With DFT (PBEsol), we obtain for trigonal CaMg$_2$PBi (P3m1) (+3.6% biaxial strain in the (11-20) plane, other dimensions held) (remark: without LO-TO splitting) a highest Γ-point phonon frequency of 270 cm⁻¹. Calculations on orthorhombic LiNbV$_2$O$_8$ (Pmmn) with r2SCAN meta-GGA yield a net magnetization of 0.0 μ_B/atom. With DFT (PBEsol), we obtain for a two-dimensional structure of AgBP$_2$S$_6$ (-1.5% biaxial strain in its plane) an ionization potential (IP) of 5.7 eV. Calculations on monoclinic Ga$_3$AlAs$_2$P$_2$ (Cm) with PBE+D4 yield a formation energy per atom of -0.4 eV/atom. With HSEsol, we obtain for trigonal Sc$_2$InN$_3$ (P$\bar{3}$m1) a computed minimum direct band gap of 3.292 eV. Calculations on tetragonal Ta$_2$S$_5$ (I4/mmm) with DFT (PBE) yield a density of 3.599 g/cm^3, an average nearest-neighbor distance ⟨d$_{NN}$⟩ of 2.333 Å, a lattice parameter a of 6.506 Å, a unit-cell parameter c of 11.38 Å and a min. NN distance for Ta of 2.289 Å. With DFT-LDA, we obtain for MgGeO3 (P4mm) a formation energy per atom of -2.2 eV/atom. As measured, MgGeO3 (phase not stated) has a formation enthalpy of -1208.3 kJ/mol, or -2.5046 eV/atom (298 K). With PET-OMat-S (machine-learned potential), we obtain for orthorhombic PtPdSn$_8$ (C222) (+2% uniaxial strain along [100], other dimensions held) an energy relative to the unstrained structure of 2.538 meV per atom and a σ$_{uniaxial}$ (tensile > 0) of 1.533 GPa. Calculations on marcasite RuP$_2$ with DFT (PBEsol) yield a computed bandgap of 0.4 eV. In experiments on it, the band gap is 1.0 eV (powder, 300 K, handbook value). Calculations on monoclinic ordered Ge$_{0.25}$Si$_{0.75}$O$_2$ (C2) (+2.4% biaxial strain in the (001) plane, other dimensions held) with HSE06@PBE yield a computed bandgap of 6.7 eV. With rev-vdW-DF2, we obtain for monoclinic ScInCd$_2$Al$_2$O$_8$ (Pm) (at 3 GPa) a computed minimum direct band gap of 1.633 eV. With DFT (PBEsol), we obtain for RuNiAl2 (P4/mmm) (+1.5% shear strain between [100] and [001]) (remark: without LO-TO splitting) a highest Γ-point phonon frequency of 387 cm⁻¹. Calculations on Na3As-type Na$_3$Sb (+1.2% biaxial strain in the (11-20) plane) with DFT (PBEsol) yield an atomic volume of 29 A^3/atom. Measurements on unstrained Na3Sb (P63/mmc) find a volume of 29.48 Å³/atom (diffraction). With MACE-MPA-0+D3(BJ) (machine-learned potential), we obtain for RuNiSi2 (P21) a Voigt–Reuss–Hill shear modulus of 96.38 GPa, a Young's modulus (Voigt–Reuss–Hill average) of 255.1 GPa, a ν$_{VRH}$ of 0.323, a polycrystalline longitudinal sound velocity of 6.959 km/s, a v$_t$ (polycrystal) of 3.556 km/s and a Debye temperature from elastic constants of 521.6 K. With DFT (PBEsol), we obtain for matlockite PbFCl (-3% biaxial strain in the (100) plane, other dimensions held) (remark: without LO-TO splitting) a highest Γ-point phonon frequency of 307 cm⁻¹. With MACE-MPA-0 (machine-learned potential), we obtain for orthorhombic HfZr$_2$Ni$_3$Al$_3$ (Amm2) (+2.25% biaxial strain in the (001) plane) an energy relative to the unstrained structure of 9.876 meV per atom and a direction-averaged in-plane stress σ$_{ip}$ (positive for tension) of 4.239 GPa. Calculations on trigonal RuCuCo (P3m1) with rSCAN yield a D(E) averaged from about 0.4 eV below to about 0.4 eV above E$_F$ of 0.847 states/eV per atom and a maximum local spin moment of 1.873 μ_B. With DFT (PBE), we obtain for HgZnS2 (R3m) (+1% biaxial strain in the (0001) plane) a lowest zone-center optical phonon frequency (negative if imaginary) of 40.95 cm⁻¹. With DFT (PBE), we obtain for rhombohedral VAlO$_3$ (R3c) (spins ferromagnetic) a lattice parameter a of 4.941 Å, a unit-cell parameter c of 13.44 Å, a density of 4.416 g/cm^3 and an average nearest-neighbor distance ⟨d$_{NN}$⟩ of 1.898 Å. With optB88-vdW, we obtain for 2H-WSe2 (P63/mmc) (-3.6% biaxial strain in the (0001) plane, other dimensions held) an energy relative to the unstrained structure of 41.38 meV per atom and a direction-averaged in-plane stress σ$_{ip}$ (positive for tension) of -9.248 GPa. Calculations on trigonal ordered Si$_{1.5}$Sn$_{0.5}$C (P3m1) (+2.4% biaxial strain in the (0001) plane) with DFT (PBE) yield an atomic volume of 17 A^3/atom. With Tersoff (force field), we obtain for orthorhombic tridymite (SiO2) (C2221) (-1% uniaxial strain along [001]) an atomic volume of 16 A^3/atom. In the lab, unstrained SiO2 (C2221) shows a volume of 15.08 Å³/atom (diffraction). Calculations on a sheet of ZrNBr (+1% biaxial strain in its plane) with r²SCAN+rVV10 yield a CBM depth below vacuum of 4.6 eV. With DFT (PBE), we obtain for BaSrZr2O6 (Amm2) (remark: doubtful) a m$_h$* (harmonic average over directions) of 1.342 mₑ.